formula; symmetry; case; theory; remark; volume [A^3/atom]; measured
Cu3Au5; I4/mmm; -1.6% uniaxial strain along [110]; MACE-MPA-0 (machine-learned potential); -; 16.0; -
TaNbAl6; No. 12; C2/m atomic arrangement with 83% mixed pairs; MACE-MPA-0 (machine-learned potential); -; 15.3; -
TiMo; Cmmm; -; PET-OMat-S (machine-learned potential); -; 15.9; -
Ga2AlP3; No. 8; Cm atomic arrangement with 44% mixed pairs; GFN1-xTB (tight binding); -; 22.1; -
Ti2NbVO8; Pmmm; -1.5% biaxial strain in the (001) plane; PBE; -; 10.6; -
Mg2CdSnO4; No. 6; -; rev-vdW-DF2; -; 12.9; -
β-Y2Si2O7; C2/m; +3% biaxial strain in the (001) plane; PBEsol; -; 13.3; unstrained Y2Si2O7 (C2/m): volume = 12.92 Å³/atom (280 K, diffraction)
MgCdS2; R-3m; -; LAK; -; 19.5; -
GaAlSeS; No. 156; under biaxial strain of +2.4% in the (0001) plane; MACE-MPA-0+D3(BJ) (machine-learned potential); -; 23.8; -
lithium manganese arsenate; No. 82; +0.8% [001] uniaxial strain; PBE; -; 14.1; -
MgHgO2; P3m1; -; MACE-MPA-0 (machine-learned potential); -; 15.0; -
TaNbC2; No. 12; -; PBE; -; 11.2; -
Pt3Cd3Ga2; No. 25; -; PET-OMAD-S (machine-learned potential); -; 16.7; -
Na4RuPtSb4; No. 12; +1.5% [010] uniaxial strain; PBE; -; 26.0; -
RbNaO8Cl2; No. 160; -; PBE+D3(BJ); -; 17.9; -
GeSi7; No. 146; under biaxial strain of +1.6% in the (0001) plane; PBEsol; -; 18.7; -
AsTaF8; No. 65; -; PBE+D3(BJ); -; 15.3; -
zinc-blende gallium phosphide; No. 216; -; TPSS; -; 20.6; volume = 20.24 Å³/atom (diffraction)
Sn2Si2CGe3; No. 160; pressure: 1 GPa; GFN1-xTB (tight binding); -; 21.3; -
MgSnO2; Imma; +0.5% uniaxial strain along [010]; LDA; -; 16.1; -
Cu3Al; No. 59; under biaxial strain of +0.5% in the (010) plane; PBE; -; 12.6; -
Sr2VO3F; No. 129; -; PBE+U; -; 14.7; -
ScBiAl2O6; No. 121; pressure: 10 GPa; LDA; -; 9.4; -
Cu3N; Pm-3m; -1.2% uniaxial strain along [001]; PET-MAD-S 1.6 (machine-learned potential); -; 13.3; unstrained Cu3N (Pm-3m): volume = 13.87 Å³/atom (diffraction)
CsLiCu2I6; No. 119; pressure: 1.5 GPa; LDA; doubtful; 30.2; -
ZnCd3O4; No. 215; under biaxial strain of +1% in the (111) plane; PET-OMat-S (machine-learned potential); -; 15.9; -
MgZn4S4Se; No. 160; +1.5% [1-100] uniaxial strain; PBEsol; -; 21.1; -
rutile tin dioxide; No. 136; under biaxial strain of +1% in the (001) plane; LDA; -; 12.1; unstrained SnO2 (P42/mnm): volume = 11.92 Å³/atom (diffraction)
KLiTaNbO6; No. 146; -; PBEsol; -; 12.6; -
wurtzite cadmium telluride; -; -; LDA; -; 33.6; CdTe (F-43m): volume = 34.01 Å³/atom (diffraction)
TiMo4Cr3N8; P3m1; at 2 GPa; r²SCAN; -; 9.2; -
GaLuO3; C2/m; -; SevenNet-0+D3(BJ) (machine-learned potential); -; 12.9; -